{"formula": "N1 Pd1 Ti2", "sg": "R-3m", "xc": "RPA@r2SCAN", "enthalpy of formation [eV atom⁻¹]": -1.15}
{"formula": "As2 Ba1 Co1 Rh1", "sg": "I-4m2", "xc": "r²SCAN", "enthalpy of formation [eV atom⁻¹]": -0.75}
{"formula": "Hf1 Mo3 V2", "sg": "Cmmm", "xc": "PET-MAD-S 1.6 (machine-learned potential)", "atomic volume [Å^3/atom]": 15.8}
{"formula": "Y2MgAl", "sg": "P4/mmm", "case": "on the lattice of Y2ZnAl", "xc": "GGA-PBEsol", "intrinsic resistivity at 300 K [μΩ-cm]": 54.5}
{"formula": "In2AlBSb4", "sg": "Amm2", "xc": "GGA-PBEsol", "remark": "without LO-TO splitting", "highest optical phonon frequency at Γ [cm⁻¹]": 470}
{"formula": "Cd1 Ga2 Te4", "sg": "R-3m", "xc": "rVV10", "enthalpy of formation [eV atom⁻¹]": -0.25}
{"formula": "Ba1 F6 V1", "sg": "R-3m", "xc": "PBEsol+U+SOC", "maximum site-projected spin moment [Bohr magnetons]": 0.965, "largest absolute orbital contribution to an atom's magnetic moment [Bohr magnetons]": 0.003}
{"formula": "ordered GaTe0.5S0.5", "sg": "P6_3mc", "case": "at 4 GPa", "xc": "HSE06+D3", "softest optical mode frequency at q = 0 (negative if unstable) [cm⁻¹]": 25.84}
{"formula": "Mg2Zn2SSe3", "sg": "P3m1", "case": "-1% uniaxial strain along [11-20]", "xc": "GGA-PBEsol", "atomic volume [Å^3/atom]": 23.3}
{"formula": "Mg2 Ni1", "sg": "I4/mcm", "xc": "GGA-PBEsol", "K_0 [GPa]": 66}
{"formula": "Nb2 Rh3 Ta1", "sg": "P4/mmm", "xc": "GGA-PBEsol", "elastic stiffness coefficient c33 [GPa]": 412.4, "elastic stiffness coefficient c44 [GPa]": 115.5, "polarization-averaged intraband plasma energy [eV]": 7.253, "intraband plasma energy for polarisation parallel to the basal plane [eV]": 7.344, "free-carrier plasma energy in the c direction [eV]": 7.067, "direction-averaged ρλ [10⁻¹⁶ Ω m²]": 6.152}
{"formula": "ceria (CeO2)", "sg": "Fm-3m", "xc": "r2SCAN0+SOC", "theoretical minimum vertical band gap [eV]": 4.651, "measured": "smallest direct gap = 3.27 eV (cubic fluorite, powder, UV-vis absorption)"}
{"formula": "wurtzite GaN", "case": "+3% biaxial strain in the (10-10) plane", "xc": "GGA-PBEsol", "low-frequency dielectric constant": 11.3, "measured": "unstrained GaN (2H, P63mc): static permittivity = 8.9"}
{"formula": "C2 N1 Nb6 O3", "sg": "Cm", "xc": "GGA-PBEsol", "polycrystalline longitudinal sound velocity [km/s]": 7.595, "transverse wave speed c_T in a polycrystalline solid [km/s]": 4.141, "elastic-constant Debye temperature T_D [K]": 608.5}
{"formula": "Bi1 Cs1 F6 Rb2", "sg": "R3", "case": "-1% biaxial strain in the (0001) plane", "xc": "HSEsol", "atomic volume [Å^3/atom]": 22.9}
{"formula": "Ba1 Ga2 Pt2", "sg": "I4/mmm", "xc": "SevenNet-0 (machine-learned potential)", "softest optical mode frequency at q = 0 (negative if unstable) [cm⁻¹]": 61.10}
{"formula": "Be5Zn", "sg": "F-43m", "xc": "HSE", "enthalpy of formation [eV atom⁻¹]": 0.08}
{"formula": "Re4S5Se3", "sg": "Cm", "xc": "LDA", "remark": "doubtful: the cells may differ in a second way, such as a distortion that only some of them made, so their differences needn't come from the stated change", "near-Fermi-level density of states (DOS, window half-width ≈ 0.4 eV) [states/eV per atom]": 0.305}
{"formula": "Pt2Mo-type VNi2", "sg": "Immm", "case": "-0.8% biaxial strain in the (010) plane", "xc": "r²SCAN", "a-axis lattice constant [Å]": 2.483, "unit-cell edge length b [Å]": 3.569, "lattice parameter c [Å]": 7.477, "ρ_calc [g/cm^3]": 8.438, "average distance from each atom to its closest neighbor [Å]": 2.477, "min. Ni–1NN distance [Å]": 2.477, "measured": "VNi2 (Immm): a = 2.559, b = 3.549, c = 7.641 Å (diffraction, on the paper's own axes)"}
{"formula": "Mo2NbSi2", "sg": "P4/mbm", "xc": "HSE12", "theoretical band gap E_g [eV]": 0.00}
{"formula": "TiO2(B)", "sg": "C2/m", "case": "+1.5% uniaxial strain along [001], other dimensions held", "xc": "HSE", "theoretical band gap E_g [eV]": 4.32, "measured": "TiO2 (TiO2 (B), C2/m): band gap = 3.0 eV (n-type)"}
{"formula": "CuPt-ordered GaP0.5As0.5", "case": "-0.5% biaxial strain in the (0001) plane", "xc": "TPSSh", "theoretical band gap E_g [eV]": 1.80, "measured": "unstrained GaP0.5As0.5 (alloy, F-43m): band gap = 2.05 eV"}
{"formula": "Au2 Cs2 Se4 Th1", "sg": "C2/m", "xc": "PET-MAD-S 1.6 (machine-learned potential)", "atomic volume [Å^3/atom]": 33.4}
{"formula": "S7 Se1 Sn3 Zr1", "sg": "P3m1", "case": "+3.38% shear strain between [11-20] and [1-100]", "xc": "r2SCAN+D3(BJ)", "elastic strain energy [meV per atom]": 4.201, "τ [GPa]": 1.708}
{"formula": "Cu2MnZrSe4", "sg": "Fmm2", "xc": "r²SCAN", "enthalpy of formation [eV atom⁻¹]": -0.80}
{"formula": "B5 N1 P3 Sb1", "sg": "R3m", "xc": "r²SCAN", "enthalpy of formation [eV atom⁻¹]": 0.01}
{"formula": "VPt3", "sg": "Pm-3m", "xc": "r²SCAN", "near-Fermi-level density of states (DOS, window half-width ≈ 0.2 eV) [states/eV per atom]": 0.934, "mean magnitude of the group velocity on the Fermi surface [10⁵ m/s]": 2.953, "spin polarisation near the Fermi level [%]": 61.43, "maximum site-projected spin moment [Bohr magnetons]": 1.736, "measured": "VPt3 (phase not stated): ordered moment = 1 μB (for V, 1.7 K, atomically ordered)"}
{"formula": "Cl6 In1 Tl1 Zn1", "sg": "P312", "xc": "LAK", "remark": "doubtful: it includes the strain energy of another functional's geometry", "enthalpy of formation [eV atom⁻¹]": -1.48}
{"formula": "Pd2CoNi", "sg": "C2/m", "xc": "r²SCAN", "ρ_calc [g/cm^3]": 10.40, "average distance from each atom to its closest neighbor [Å]": 2.618, "a-axis lattice constant [Å]": 8.607, "unit-cell edge length b [Å]": 2.680, "lattice parameter c [Å]": 4.649, "lattice parameter β (conventional cell) [°]": 100.2}
{"formula": "Mg1 O4 Se1", "sg": "I-4", "xc": "HSEsol", "theoretical minimum vertical band gap [eV]": 6.338}
{"formula": "Al1 As3 Ga1 In1", "sg": "P3m1", "xc": "GGA-PBEsol", "K_0 [GPa]": 65}
{"formula": "antiperovskite Ca3SnO", "case": "+2.25% biaxial strain in the (110) plane", "xc": "optPBE-vdW", "atomic volume [Å^3/atom]": 23.5, "measured": "unstrained Ca3SnO (Pm-3m): volume = 22.59 Å³/atom (diffraction)"}